cubic CuIr3 (Pm-3m) was studied in DFT (LDA), where its formation energy from the elements equals 0.24 eV per atom.

Within DFT-PBE, triclinic ordered InGa0.5Al0.5Se1.5S1.5 (P1) is found to have a ΔE_mix vs. R3 In2GaAlSe6 and R3 In2GaAlS6 of 10.55 meV atom⁻¹.

Within DFT-PBE, the (111) face of AuCu3-type LaPb3 (5.7 Å film) is found to have a surface energy γ of 0.51 J/m2.

Within DFT-r2SCAN, a neutral aluminum vacancy (V_Al) (site 3 of 6) in trigonal Al3N2P (P3m1) (36-atom cell) is found to have a DOS within ~0.4 eV of EF of 0.164 states/eV per atom.

Within DFT-PBE, hexagonal MnB2 (P6/mmm) is found to have a DOS within ~0.4 eV of EF of 0.254 states/eV per atom and a maximum atom-resolved spin moment of 2.236 μ_B. In the lab, it shows an ordered moment of 2.6 μB (for Mn, by neutron diffraction).

The (010) surface of orthorhombic InS (Pnnm) (5.3 Å film) was studied in DFT (LDA), where its work function Φ equals 4.74 eV.

The (100) surface of TiMoSi2 (Pmn21) (5.9 Å film) was studied in DFT-PBE, where its mean NN distance equals 2.456 Å, its slab thickness d between the centres of the outermost atoms equals 4.155 Å and its min. internuclear distance equals 2.417 Å.

rhombohedral CoPd (R-3m) was studied in WC, where its magnetic moment equals 1.10 μ_B/atom. As measured, CoPd (phase not stated) has a saturation moment per atom of 1.16 μB.

Within DFT-r2SCAN, trigonal Ag2CuIn (P3m1) is found to have a DOS within ~0.2 eV of EF of 0.255 states/eV per atom and a Fermi velocity averaged over the Fermi surface of 11.21 10⁵ m/s.

Iodine incorporated on the tellurium sublattice (I_Te) (next to 3 Sc) in trigonal Sc2Ge2Te5 (P-3m1) (1 in 20) was studied in rev-vdW-DF2 (remark: doubtful), where its total spin moment ms of the cell equals 0.166 μ_B and its maximum atom-resolved spin moment equals 0.027 μ_B.

Within DFT (LDA), a sheet of SnGeBi4Te8 (C2/m) (1 layer) is found to have a calculated E_gap of 0.63 eV.

Within DFT (LDA), MnVO4 (Cmmm) is found to have a DOS within ~0.4 eV of EF of 0.479 states/eV per atom, a DOS spin polarization near EF of -23.97 % and a maximum atom-resolved spin moment of 2.412 μ_B.

The (11-20) face of rhombohedral ordered In0.5Ga0.5Sb0.5As0.5 (R3m) (4.4 Å film) was studied in PBE+D3(BJ) (remark: doubtful: it includes the strain energy of another functional's geometry), where its surface energy γ equals 0.44 J/m2.

Within r2SCAN+D3(BJ)-ATM, B substituting for C in Na2CO3 (C2/m) (12.5% B) is found to have a total spin moment ms of the cell of 1 μ_B and a maximum atom-resolved spin moment of 0.245 μ_B.

Bi substituting for Ge (4-fold site) in Ge5SiN8 (R-3m) (1 in 10) was studied in PBEsol+D3 (remark: doubtful), where its calculated width of the largest electronic gap close to EF equals 0.342 eV.

The (010) face of orthorhombic Au2Ag (Immm) (8.2 Å film) was studied in PET-OMat-S (machine-learned potential), where its surface energy γ equals 0.84 J/m2.

Within DFT-PBEsol, cubic YF3 (Pm-3m) is found to have a V/N of 20.3 Å³/atom. In the lab, YF3 (Pnma) shows a volume of 11.95 Å³/atom (diffraction).

Within DFT-PBEsol, the (001) face of orthorhombic FeB (Pnma) (4.0 Å film) is found to have a surface energy γ of 3.19 J/m2.

Within HSE06@PBE, the (010) face of orthorhombic Ga2AlN3 (Imm2) (18.9 Å film) is found to have an ionisation energy of 6.80 eV.

tetragonal ordered In0.5Al0.5Sb (P-4m2) was studied in DFT-PBEsol, where its GH equals 24.44 GPa, its isotropic Young's modulus in the Voigt–Reuss–Hill (VRH) scheme equals 62.74 GPa, its single-crystal elastic constant C11 equals 86.10 GPa, its single-crystal elastic constant C12 equals 22.58 GPa, its single-crystal elastic constant C13 equals 37.07 GPa and its single-crystal elastic constant C33 equals 69.31 GPa.

The (001) face of cubic Fe (Fm-3m) (3.4 Å film) was studied in DFT-r2SCAN (remark: doubtful), where its work function Φ equals 4.86 eV. As measured, Fe (Im-3m) has a work function of 4.67 eV ((001) face).

The (100) face of orthorhombic ordered Hf0.5Ti0.5Si (Pmn2_1) (5.5 Å film) was studied in PET-MAD-S 1.6 (machine-learned potential), where its surface energy γ equals 2.02 J/m2.

Within DFT-PBEsol, the (0001) face of hexagonal ordered Hf0.25Zr0.75 (P6_3/mmc) (7.6 Å film) is found to have a mean NN distance of 3.055 Å, a slab thickness d between the centres of the outermost atoms of 4.911 Å and a min. internuclear distance of 3.046 Å.

Within DFT (LDA), a two-dimensional structure of trigonal TiAsI (P3m1) (2 layers) is found to have an energy of cleavage of 0.36 J/m2.